First-principles data

1. CsNiAsO₄ (space group Pna2₁, no. 33): PBE+U mean atomic volume 18.4 A^3/atom
2. intermetallic SrAl₄ (space group I4/mmm, no. 139): PBE+D3(BJ) mean atomic volume 21.6 A^3/atom
3. galena (lead(II) sulfide): AM05 mean atomic volume 26.0 A^3/atom [measured: volume = 25.86 Å³/atom (120 K, diffraction)]
4. tantalum iridium oxide TaIrO₄ (space group P2₁/c, no. 14), at 5 GPa: MACE-MPA-0 (machine-learned potential) mean atomic volume 10.4 A^3/atom
5. intermetallic NbRu₁₁ (space group R32, no. 155): GFN1-xTB (tight binding) mean atomic volume 14.3 A^3/atom
6. indium gallium aluminum phosphide InGaAl₂P₄ (space group P3m1, no. 156): r²SCAN mean atomic volume 21.7 A^3/atom
7. strontium calcium bromide SrCaBr₄ (space group P4/nmm, no. 129): r²SCAN+D3(BJ) mean atomic volume 33.4 A^3/atom
8. SiGe (space group P3m1, no. 156): GFN1-xTB (tight binding) mean atomic volume 23.0 A^3/atom
9. K₂CuF₄ (potassium tetrafluorocuprate(II)) (space group I4/mmm, no. 139): SevenNet-0 (machine-learned potential) (remark: not the ground state) mean atomic volume 15.9 A^3/atom [measured: volume = 15.64 Å³/atom (diffraction)]
10. ZnInAlO4 (space group Imma): MACE-MPA-0+D3(BJ) (machine-learned potential) mean atomic volume 11.3 A^3/atom
11. C15b Laves phase MgCu₄Sn: MACE-MPA-0 (machine-learned potential) mean atomic volume 14.9 A^3/atom
12. Bi₂Se₃ (bismuth(III) selenide) (space group Pnma, no. 62), (010) in-plane biaxial strain of -1.5%: GFN1-xTB (tight binding) mean atomic volume 24.8 A^3/atom [measured: unstrained Bi2Se3 (Pnma): volume = 28.11 Å³/atom (diffraction)]
13. In₆Se₅S (space group Cm, no. 8): MACE-MPA-0+D3(BJ) (machine-learned potential) mean atomic volume 29.6 A^3/atom
14. zirconium tungsten selenide ZrWSe₅ (space group I4mm, no. 107), at 6 GPa: GGA-PBE mean atomic volume 25.5 A^3/atom
15. W2S3Te (space group Imm2), +1.6% biaxial strain in the (010) plane: MACE-MPA-0+D3(BJ) (machine-learned potential) mean atomic volume 20.0 A^3/atom
16. Rh (rhodium metal) (space group Fm3̄m, no. 225): LAK mean atomic volume 14.5 A^3/atom [measured: volume = 13.75 Å³/atom (diffraction)]
17. VMoGeSi₃ (space group Amm2, no. 38): WC mean atomic volume 13.4 A^3/atom
18. magnesium zinc oxide Mg₃ZnO₄ (space group R3̄m, no. 166), at 3 GPa: rigid-ion Morse (force field) mean atomic volume 9.3 A^3/atom
19. potassium sodium cobalt oxide KNa₂Co₂O₄ (space group Fdd2, no. 43): PBE+U mean atomic volume 14.2 A^3/atom
20. GeSi₃O₈ (space group C2/m, no. 12), (100) in-plane biaxial strain of -1%: PET-MAD-S 1.6 (machine-learned potential) mean atomic volume 8.1 A^3/atom
21. yttrium aluminum nitride Y₇AlN₈ (space group Cm, no. 8): GGA-PBEsol mean atomic volume 16.0 A^3/atom
22. tantalum tungsten oxide TaWO₄ (space group P4̄2₁m, no. 113), +1.5% strain applied along the [100] axis: PET-OMat-S (machine-learned potential) mean atomic volume 12.6 A^3/atom
23. barium lead hydride BaPbH₆ (space group R3̄m, no. 166), at 12 GPa: GGA-PBE mean atomic volume 11.0 A^3/atom
24. intermetallic FePtGa₂ (space group P4/mmm, no. 123): SevenNet-l3i5 (machine-learned potential) mean atomic volume 13.4 A^3/atom